Simulation summary

Compound  Space group  Case  experiment  Functional  Remark  Result
IrRu  P4/mmm  -  -  LDA  -  D(E) averaged from about 0.2 eV below to about 0.2 eV above E$_F$ 0.891 states/eV per atom; average band velocity magnitude at E$_F$ 7.081 10⁵ m/s
rhombohedral Sb  R-3m  at a pressure of 3 GPa  -  revTPSS  doubtful  D(E) averaged from about 0.2 eV below to about 0.2 eV above E$_F$ 0.126 states/eV per atom
CuAl  P-6m2  [1-100] axis strained uniaxially by +2%  -  PBE  -  D(E) averaged from about 0.2 eV below to about 0.2 eV above E$_F$ 0.244 states/eV per atom; average band velocity magnitude at E$_F$ 8.619 10⁵ m/s; elastic strain energy 1.371 meV atom⁻¹; uniaxial stress (+ tensile, − compressive) 1.599 GPa
Pt$_3$LaB  P6/mmm  (0001) in-plane biaxial strain of +1.6%, no out-of-plane cell relaxation  -  LDA+SOC  -  D(E) averaged from about 0.2 eV below to about 0.2 eV above E$_F$ 0.469 states/eV per atom
FeMnTe$_2$  -  ultrathin sheet, uniaxially strained in-plane by -2%, normal to a shortest lattice vector  -  PBEsol  -  D(E) averaged from about 0.2 eV below to about 0.2 eV above E$_F$ 0.604 states/eV per atom; degree of spin polarisation around E$_F$ 50.44 %; largest atomic spin magnetic moment 2.085 Bohr magnetons; elastic strain energy 0.189 meV atom⁻¹; uniaxial stress (tension positive) -0.071 N/m
orthorhombic OsB$_2$  Pmmn  -  melting point = 2140 K (roughly)  r²SCAN  -  D(E) averaged from about 0.2 eV below to about 0.2 eV above E$_F$ 0.186 states/eV per atom; melting temperature 2131 K
Sn$_2$Cu$_3$Ni$_3$  Pmm2  (001) in-plane biaxial strain of +2.4%, no out-of-plane cell relaxation  -  LDA  -  D(E) averaged from about 0.2 eV below to about 0.2 eV above E$_F$ 0.509 states/eV per atom; elastic strain energy 16.27 meV atom⁻¹; mean in-plane stress σ$_∥$ (positive = tensile) 8.213 GPa
SnRuSr$_2$O$_6$  I4/m  at a pressure of 5 GPa  -  PBE  -  D(E) averaged from about 0.2 eV below to about 0.2 eV above E$_F$ 0.488 states/eV per atom; degree of spin polarisation around E$_F$ -99.86 %; largest atomic spin magnetic moment 1.315 Bohr magnetons
B2 AlPt  Pm-3m  -  -  PBE  -  D(E) averaged from about 0.2 eV below to about 0.2 eV above E$_F$ 0.340 states/eV per atom
Ag2Al3  P-3m1  -  -  PBE+D3(BJ)  -  D(E) averaged from about 0.2 eV below to about 0.2 eV above E$_F$ 0.317 states/eV per atom
AgW  R-3m  -  -  SCAN  -  D(E) averaged from about 0.2 eV below to about 0.2 eV above E$_F$ 0.626 states/eV per atom; average band velocity magnitude at E$_F$ 6.276 10⁵ m/s
TaMo3  Immm  -  -  PBE  -  D(E) averaged from about 0.2 eV below to about 0.2 eV above E$_F$ 0.465 states/eV per atom; average band velocity magnitude at E$_F$ 7.557 10⁵ m/s
Sn$_3$Hg  P6$_3$/mmc  -  -  r²SCAN  doubtful: the k-mesh, or the interpolation on it, may be too coarse  D(E) averaged from about 0.2 eV below to about 0.2 eV above E$_F$ 0.435 states/eV per atom
orthorhombic NiGe  Pnma  [100] axis strained uniaxially by +1.6%  -  PBEsol  -  D(E) averaged from about 0.2 eV below to about 0.2 eV above E$_F$ 0.303 states/eV per atom; elastic strain energy 1.567 meV atom⁻¹; uniaxial stress (+ tensile, − compressive) 2.284 GPa
PbGe$_2$SnTe$_5$  P3m1  -  -  PBE  -  D(E) averaged from about 0.2 eV below to about 0.2 eV above E$_F$ 0.501 states/eV per atom
SnAgF$_6$  P-1  under biaxial strain of -1.5% in the (001) plane  -  PBEsol  -  D(E) averaged from about 0.2 eV below to about 0.2 eV above E$_F$ 0.716 states/eV per atom; elastic strain energy 0.760 meV atom⁻¹; mean in-plane stress σ$_∥$ (positive = tensile) -0.681 GPa
VBiS$_4$  P-6m2  -  -  r2SCAN+rVV10  -  D(E) averaged from about 0.2 eV below to about 0.2 eV above E$_F$ 0.531 states/eV per atom; degree of spin polarisation around E$_F$ 18.74 %; largest atomic spin magnetic moment 1.194 Bohr magnetons
FeTiLa$_2$O$_6$  P4/mmm  -  -  revTPSS  -  D(E) averaged from about 0.2 eV below to about 0.2 eV above E$_F$ 0.201 states/eV per atom; degree of spin polarisation around E$_F$ -64.07 %
SnNiAg$_2$  F-43m  -1.5% axial strain along [001] at fixed cross-section  -  LAK  -  D(E) averaged from about 0.2 eV below to about 0.2 eV above E$_F$ 0.370 states/eV per atom; average band velocity magnitude at E$_F$ 9.079 10⁵ m/s
PtGe$_2$  Pnnm  under biaxial strain of -1% in the (001) plane  -  PBEsol  -  D(E) averaged from about 0.2 eV below to about 0.2 eV above E$_F$ 0.366 states/eV per atom; elastic strain energy 2.744 meV atom⁻¹; mean in-plane stress σ$_∥$ (positive = tensile) -2.442 GPa
WNbSe$_4$  Cmmm  -  -  PBE  -  D(E) averaged from about 0.2 eV below to about 0.2 eV above E$_F$ 0.740 states/eV per atom
AlAu  Cmmm  -  -  r²SCAN  -  D(E) averaged from about 0.2 eV below to about 0.2 eV above E$_F$ 0.201 states/eV per atom; average band velocity magnitude at E$_F$ 13.67 10⁵ m/s
TiAl$_2$PbO$_6$  P-3m1  lattice fixed to that of PbAl$_2$SiO$_6$  -  PBE+D3(BJ)  doubtful  D(E) averaged from about 0.2 eV below to about 0.2 eV above E$_F$ 0.184 states/eV per atom
Pt6PbSb  P4/mmm  -  -  PBE  doubtful  D(E) averaged from about 0.2 eV below to about 0.2 eV above E$_F$ 0.521 states/eV per atom